We ran DFT-LDA on a sheet of ZrPtSe4 [P2/m] (1 layer) and found that its CBM depth below vacuum is 5.28 eV.
When HfN [No. 194] is calculated with vdW-DF2 (remark: doubtful), the average band velocity magnitude at EF is 4.827 10⁵ m/s.
We ran r2SCAN meta-GGA on the ZrGa2-type TiAl2(010) surface (film thickness 12.2 Å) and found that its vacuum work function is 4.34 eV.
When SrZrO3 [No. 127] is calculated with GGA-PBEsol, the volume is 13.8 Å3/atom. Measurements on SrZrO3 (Pnma) find a volume of 13.79 Å³/atom (diffraction).
We ran MACE-MPA-0 (machine-learned potential) on a neutral vacant C site (VC) in Zr2RuC [No. 194] (32-atom cell, μi = μi(pure element)) and found that its E_form is 2.06 eV.
When the ordered Sn2.5Ge0.5C2(11-20) surface [No. 160] (film thickness 3.7 Å) is calculated with GGA-PBEsol, the calculated electronic band gap is 0.73 eV.
When the CsNiCl3-type CsCdBr3(10-10) surface (film thickness 13.7 Å) is calculated with TPSS (remark: doubtful: it includes the strain energy of another functional's geometry), the surface energy γ is 0.05 J m-2.
We ran PBEsol+U on rutile VO2 [No. 136] and found that its mean density of states in a window of roughly ±0.2 eV centred on EF is 0.502 states/eV per atom, its spin polarization around the Fermi energy is 100 % and its maximum spin magnetic moment on a single atom is 1.156 Bohr magnetons.